Q: What does r2SCAN+rVV10 give for MnAg2Sn intermetallic [Fm-3m, cubic]?
A: The D(E) averaged from about 0.2 eV below to about 0.2 eV above EF is 0.243 states/eV per atom, the ⟨vF⟩ is 9.010 10⁵ m/s, the spin polarization around the Fermi energy is -23.80 % and the highest spin moment of any atom is 4.238 μ_B.

Q: What does LDA (VWN)+SOC give for AuSb2 [Fm-3m] (on the lattice of AuGa2) (remark: doubtful)?
A: The ⟨vF⟩ is 9.432 10⁵ m/s.

Q: What does PBEsol give for Ga4PAs3 [Amm2, orthorhombic] (under biaxial strain of +3% in the (001) plane, other dimensions fixed)?
A: The frequency of the lowest Γ-point optical mode (negative values denote imaginary frequencies) is 63.95 cm-1.

Task: estimate the PBE+D3(BJ) result for CaCl2 [R-3m] (on the lattice of CdCl2).
Answer: static εr 5.1
In experiments on unstrained CaCl2 (deformed rutile, Pnnm), the static permittivity is 10.5.

Q: What does PBEsol give for Mg4H7F [Amm2, orthorhombic]?
A: The frequency of the lowest Γ-point optical mode (negative values denote imaginary frequencies) is 128.0 cm-1, the mean electronic dielectric constant ε∞ is 3.654 and the isotropically averaged refractive index n(λ → ∞) is 1.911.

Q: What does PBEsol give for SrPbZr2O6 [Pmm2]?
A: The effective mass of electrons is 0.64 mₑ.

Task: estimate the PBE result for the scandium gallium aluminum nitride ScGa2AlN4 [Pm, monoclinic].
Answer: mean atomic volume 12.2 Å³/atom

Task: estimate the SevenNet-l3i5 (machine-learned potential) result for the cadmium hafnium oxide Cd2HfO4 [Pbam, orthorhombic].
Answer: frequency of the lowest Γ-point optical mode (negative values denote imaginary frequencies) 55.68 cm-1

Q: What does SevenNet-0 (machine-learned potential) give for Mg4SnSiO8 [F-43m, cubic] ((001) in-plane biaxial strain of -0.8%)?
A: The energy relative to the unstrained structure is 0.949 meV per atom and the direction-averaged in-plane stress σip (positive for tension) is -1.805 GPa.

Q: What does r2SCAN give for WAl5 [P6322] (+1.6% uniaxial strain along [0001], other dimensions held)?
A: The D(E) averaged from about 0.4 eV below to about 0.4 eV above EF is 0.173 states/eV per atom, the energy relative to the unstrained structure is 3.708 meV per atom and the uniaxial normal stress (compression negative) is 4.732 GPa.

Q: What does PBE0 give for GeSiO4 [I-4]?
A: The computed band-gap energy is 7.23 eV.

Task: estimate the Tersoff (force field) result for GeSi3 [R3m, rhombohedral] ((0001) in-plane biaxial strain of -1.5%) (remark: without LO-TO splitting).
Answer: highest Γ-point phonon frequency 536 cm-1
Experimentally, Si0.75Ge0.25 (diamond-type random alloy, Fd-3m) has a highest zone-centre phonon of 502 cm⁻¹ (film, 300 K, Raman scattering).

Task: estimate the PET-OMAD-S (machine-learned potential) result for rocksalt zinc oxide [Fm-3m, cubic].
Answer: mean atomic volume 9.7 Å³/atom
When ZnO (P63mc) is measured, the volume is 11.90 Å³/atom (293 K, diffraction).

Task: estimate the PET-OMAD-S (machine-learned potential) result for kesterite Cu2ZnSnSe4 [I-4].
Answer: mean atomic volume 22.6 Å³/atom
In experiments on Cu2ZnSnSe4 (I-42m), the volume is 22.93 Å³/atom (diffraction).

Q: What does PBEsol give for a two-dimensional crystal of WTe2 (tungsten ditelluride) (both in-plane lattice constants changed by +1.6%)?
A: The avg. NN distance rNN is 2.740 Å, the thickness d from the bottommost to the topmost atom is 4.127 Å, the d_min(W–first shell) is 2.699 Å and the distance from W to its farthest first-shell neighbor is 2.862 Å.

Q: What does AM05 give for Mo [Im-3m]?
A: The mean atomic volume is 15.3 Å³/atom.
In the lab, it shows a volume of 15.58 Å³/atom (diffraction).

Q: What does revPBE give for the strontium manganese vanadium oxide Sr2MnVO6 [P4/mmm, tetragonal]?
A: The net magnetic moment μ is 0.28 Bohr magnetons per atom.

Task: estimate the PBEsol result for HfMn [Pm-3m] (remark: doubtful).
Answer: elastic tensor component C12 106.6 GPa, VRH Poisson's ratio 0.318 and aggregate compressional wave velocity VP 4.578 km/s

Task: estimate the LDA result for MgZnO2 [P3m1] (+3% biaxial strain in the (11-20) plane) (remark: without LO-TO splitting).
Answer: highest Γ-point phonon frequency 557 cm-1

Task: estimate the optB86b-vdW result for Fe4RhCo3 [P4/mmm].
Answer: D(E) averaged from about 0.2 eV below to about 0.2 eV above EF 0.873 states/eV per atom, spin polarization around the Fermi energy -64.26 % and highest spin moment of any atom 2.781 μ_B

Q: What does SevenNet-l3i5 (machine-learned potential) give for Co2PtPd [P4mm]?
A: The bulk elastic modulus is 176 GPa.

Task: estimate the PBE result for SnCO4 [C2, monoclinic].
Answer: average nearest-neighbor distance at the 4-coordinate Sn site 1.989 Å

Task: estimate the LDA result for GaAl2P3 [P3m1] (-2.4% biaxial strain in the (0001) plane).
Answer: frequency of the lowest Γ-point optical mode (negative values denote imaginary frequencies) 79.32 cm-1 and mean electronic dielectric constant ε∞ 9.013

Task: estimate the revPBE result for the yttrium cobalt boride YCo3B2 [P6/mmm, hexagonal].
Answer: computed band-gap energy 0.00 eV
When it is measured, the band gap is 0 eV (a metal, no gap).

Task: estimate the PET-OMat-S (machine-learned potential) result for Ba3SeTe2 [P3m1, trigonal] (P3m1 chemical order, 12% hetero-pairs).
Answer: E − E(P-6m2 order, 38% unlike pairs) -6.399 meV per atom

Task: estimate the PET-OMAD-S (machine-learned potential) result for Nb2CN [Cmmm, orthorhombic] (Cmmm site ordering).
Answer: enthalpy of formation -0.93 eV atom⁻¹

Q: What does EAM (force field) give for B19 TiAu [Pmma]?
A: The mean atomic volume is 17.9 Å³/atom.
Measurements on TiAu (Pm-3m) find a volume of 17.23 Å³/atom (diffraction).

Task: estimate the PBE result for PbTe (lead telluride) [P6_3/mmc, hexagonal] ((0001) in-plane biaxial strain of -3%).
Answer: frequency of the lowest Γ-point optical mode (negative values denote imaginary frequencies) -28.84 cm-1

Q: What does PBE give for the lead zirconium tin oxide Pb3ZrSn2O9 [Cmm2, orthorhombic]?
A: The orientationally averaged effective hole mass (harmonic average) is 0.821 mₑ.

Q: What does HSE06@PBE give for the magnesium zinc oxide Mg4ZnO5 [I4/m, tetragonal]?
A: The computed minimum direct energy gap is 5.322 eV.

Task: estimate the PBEsol result for α-PbO2 [Pbcn] (-1% biaxial strain in the (100) plane).
Answer: frequency of the lowest Γ-point optical mode (negative values denote imaginary frequencies) 70.31 cm-1

Q: What does SevenNet-0 (machine-learned potential) give for YAgOTe [R3m]?
A: The frequency of the lowest Γ-point optical mode (negative values denote imaginary frequencies) is 76.97 cm-1.